DFT results

NaAgTe in P4/nmm by PBE+SOC => volume 26.2 Å³/atom
Ti3VO8 in Cm, -1% biaxial strain in the (001) plane by MACE-MPA-0+D3(BJ) (machine-learned potential) => volume 11.9 Å³/atom
MnCoPtNi in Pmmm, +3% biaxial strain in the (001) plane by LDA (remark: doubtful) => volume 11.8 Å³/atom
Mg5ZnO6 in P2/m by SevenNet-l3i5 (machine-learned potential) => volume 9.7 Å³/atom
CrTaC2 in R-3m, spins alternating (11-20) planes by PBE => volume 10.1 Å³/atom
Mo2Se3Te in P-3m1, P-3m1 order with 6% unlike pairs by PET-OMat-S+D3(BJ) (machine-learned potential) => volume 20.9 Å³/atom
Cd3SeTe2 in Imm2, +2.25% biaxial strain in the (001) plane by PBE => volume 34.7 Å³/atom
Cd3PAs in P-6m2 by optB88-vdW => volume 26.8 Å³/atom
zirconium germanate in P-4m2 by rigid-ion Morse (force field) => volume 10.9 Å³/atom [measured: ZrGeO4 (I41/a): volume 10.41 Å³/atom (diffraction)]
TaW2 in Fmmm, +2.4% uniaxial strain along [001] by EAM (force field) => volume 16.6 Å³/atom
HfTiGeSi3 in C2 by LDA => volume 15.0 Å³/atom
SnGe7Si2 in R3m by r2SCAN => volume 23.4 Å³/atom
CdIn2SiO6 in P-6m2 by SevenNet-l3i5 (machine-learned potential) => volume 13.2 Å³/atom
hcp iron in P6_3/mmc, +1.5% biaxial strain in the (0001) plane by PBEsol => volume 10.0 Å³/atom [measured: unstrained Fe (Im-3m): volume 11.84 Å³/atom (diffraction)]
Pt2MnGa in Fm-3m by PBE => volume 15.1 Å³/atom
magnesium germanium nitride in R3m by PBEsol => volume 12.0 Å³/atom
CdHgSe2 in R3m, -1% biaxial strain in the (0001) plane by Stillinger-Weber (force field) => volume 27.6 Å³/atom
α-quartz silica by LDA => volume 11.4 Å³/atom [measured: volume 12.55 Å³/atom (diffraction)]
ScNbZr2F6 in Amm2 by rVV10 => volume 15.7 Å³/atom
WC-type NbN in P-6m2 by PBE => volume 10.9 Å³/atom [measured: volume 10.44 Å³/atom (diffraction)]
HfTi4V2N7 in R3m, -2.25% biaxial strain in the (0001) plane by PBEsol => volume 9.1 Å³/atom
MnAl2O4 spinel in Fd-3m by PBE+U => volume 10.2 Å³/atom
Hf2Zr2C3N in R-3m, -1% biaxial strain in the (0001) plane by r2SCAN => volume 12.4 Å³/atom
HfMoB4 in Pmmm by MACE-MPA-0 (machine-learned potential) => volume 9.4 Å³/atom
silver cobalt oxide in R-3m by LDA => volume 10.0 Å³/atom
Al2PAs in P-4m2 by PBEsol => volume 21.7 Å³/atom
platinum silicide in F-43m by AM05 => volume 19.4 Å³/atom [measured: PtSi (Pnma): volume 14.95 Å³/atom (diffraction)]
Ca2SbTaO6 in I4/m by LDA => volume 13.2 Å³/atom
BaPd2PAs in P4mm by PBEsol => volume 20.7 Å³/atom
SnSi3 in P2_1/m by PBEsol => volume 22.9 Å³/atom
beta-tin by PBE => volume 28.2 Å³/atom [measured: volume 27.06 Å³/atom (298 K, diffraction)]
Li2PbGeS4 in I-4 by SevenNet-0 (machine-learned potential) => volume 24.5 Å³/atom